In experiments on Au2 Ba1 (P6/mmm), the volume is 27.44 Å³/atom (diffraction). Within DFT-LDA, Au2 Ba1 (space group P6/mmm, No. 191) (compare: mixture) is found to have a LDA equilibrium volume of 26.14 Å³ per atom and an E_form calculated within the LDA of -0.691 eV per atom.